{"compound": "BaSnO3", "space_group": "C2/m", "method": "rigid-ion Morse (force field)", "remark": "doubtful: it relaxed to a cell whose proportions differ from the given one's by over 8%", "volume [Å³ per atom]": 16.6, "measured": "BaSnO3 (Pm-3m): volume 13.87 Å³/atom (diffraction)"}
{"compound": "SrZnPd4", "space_group": "Cmmm", "method": "PBEsol", "volume [Å³ per atom]": 17.8}
{"compound": "Sr₂HfPtO₆", "space_group": "C2/m, no. 12", "method": "r²SCAN", "volume [Å³ per atom]": 13.0}
{"compound": "BaAg2Sn2", "space_group": "I4/mmm", "method": "r2SCAN+SOC", "volume [Å³ per atom]": 27.0, "measured": "volume 26.26 Å³/atom (diffraction)"}
{"compound": "AlGaNP", "space_group": "P1, no. 1", "system": "uniaxial strain ε = +2.25% along [100]", "method": "r²SCAN", "volume [Å³ per atom]": 15.4}
{"compound": "GeSiC", "space_group": "Imm2, no. 44", "system": "uniaxial strain ε = +1.5% along [100]", "method": "GFN1-xTB (tight binding)", "volume [Å³ per atom]": 15.5}
{"compound": "Ba₂LaNbO₆", "space_group": "I4/m, no. 87", "method": "MACE-MPA-0 (machine-learned potential)", "volume [Å³ per atom]": 16.7, "measured": "Ba2LaNbO6 (C2/m): volume 16.10 Å³/atom (diffraction)"}
{"compound": "Be₂TeO", "space_group": "Cmmm, no. 65", "method": "LDA", "volume [Å³ per atom]": 13.7}
{"compound": "rhombohedral Al₄C₃", "space_group": "R3̄m, no. 166", "system": "under biaxial strain of +2% in the (101̄0) plane", "method": "PET-OMAD-S (machine-learned potential)", "volume [Å³ per atom]": 11.8, "measured": "unstrained Al4C3 (R-3m): volume 11.42 Å³/atom (diffraction)"}
{"compound": "Ta₂MoW₅", "space_group": "P4̄m2, no. 115", "method": "PBEsol", "volume [Å³ per atom]": 16.0}
{"compound": "SrAl2O4", "space_group": "Pnma", "system": "at 10 GPa", "method": "r2SCAN+rVV10", "volume [Å³ per atom]": 9.6, "measured": "SrAl2O4 (P21) at ambient pressure: volume 13.71 Å³/atom (diffraction)"}
{"compound": "δ-WN", "space_group": "P-6m2", "system": "+2% biaxial strain in the (10-10) plane", "method": "r²SCAN", "volume [Å³ per atom]": 10.5, "measured": "unstrained WN (P-6m2): volume 10.23 Å³/atom (diffraction)"}
{"compound": "In2S3", "space_group": "C2/m", "system": "+1% biaxial strain in the (001) plane", "method": "PET-OMat-S+D3(BJ) (machine-learned potential)", "volume [Å³ per atom]": 23.1, "measured": "unstrained In2S3 (R-3c): volume 21.83 Å³/atom (diffraction)"}
{"compound": "Rh2CuAl3", "space_group": "P4/mmm", "method": "N12", "volume [Å³ per atom]": 13.0}
{"compound": "Cd9Li", "space_group": "P4/mmm", "method": "r²SCAN", "volume [Å³ per atom]": 20.9}
{"compound": "Rb₅HBr₃F", "space_group": "Cm, no. 8", "method": "SevenNet-l3i5 (machine-learned potential)", "volume [Å³ per atom]": 37.8}
{"compound": "BaCaBiF", "space_group": "P4/nmm, no. 129", "method": "LDA", "volume [Å³ per atom]": 28.1}
{"compound": "Ca4TeSI2", "space_group": "P2/m", "method": "r2SCAN+SOC", "volume [Å³ per atom]": 30.1}
{"compound": "Co2SbAsS2", "space_group": "P21", "system": "+3% uniaxial strain along [001]", "method": "PET-OMat-S+D3(BJ) (machine-learned potential)", "volume [Å³ per atom]": 15.4}
{"compound": "Y₃Au₂Ga", "space_group": "P4/mmm, no. 123", "system": "uniaxial strain ε = -0.75% along [100]", "method": "PBEsol", "volume [Å³ per atom]": 22.2}
{"compound": "InAl2As2Sb", "space_group": "Cm", "method": "vdW-DF2", "volume [Å³ per atom]": 29.6}
{"compound": "Ge3Si2", "space_group": "Imm2", "method": "PET-OMAD-S (machine-learned potential)", "volume [Å³ per atom]": 21.5}
{"compound": "RbCsAg₂Te₂", "space_group": "C2/m, no. 12", "method": "PET-OMAD-S (machine-learned potential)", "volume [Å³ per atom]": 34.8}
{"compound": "face-centered cubic Ir", "system": "uniaxial strain ε = +0.8% along [110]", "method": "rMS-RPBEl", "volume [Å³ per atom]": 14.0, "measured": "unstrained Ir (Fm-3m): volume 14.15 Å³/atom (diffraction)"}
{"compound": "SnSi₃Ge₄", "space_group": "P3m1, no. 156", "method": "PET-MAD-S 1.6 (machine-learned potential)", "volume [Å³ per atom]": 23.2}
{"compound": "YV₂Ga₂", "space_group": "I4/mmm, no. 139", "system": "at 5 gigapascals", "method": "r2SCAN+SOC", "volume [Å³ per atom]": 16.8}
{"compound": "Sr₄Zr₃PbO₁₂", "space_group": "Im3̄m, no. 229", "method": "HSE06", "volume [Å³ per atom]": 14.4}
{"compound": "TaPSe", "space_group": "Immm, no. 71", "method": "BEEF-vdW", "volume [Å³ per atom]": 17.8}
{"compound": "In₂S", "space_group": "P3̄m1, no. 164", "method": "MACE-MPA-0 (machine-learned potential)", "volume [Å³ per atom]": 26.5}
{"compound": "2H-CuAlO₂", "system": "at 4 gigapascals", "method": "rigid-ion Morse (force field)", "volume [Å³ per atom]": 9.6, "measured": "CuAlO2 (P63/mmc) at ambient pressure: volume 9.99 Å³/atom (diffraction)"}
{"compound": "Hf₂ZrS₂Se₂Te₂", "space_group": "C2/m, no. 12", "method": "SCAN+rVV10", "volume [Å³ per atom]": 26.8}
{"compound": "MnFe₂Co₃", "space_group": "P4/mmm, no. 123", "method": "MEAM (force field)", "volume [Å³ per atom]": 11.6}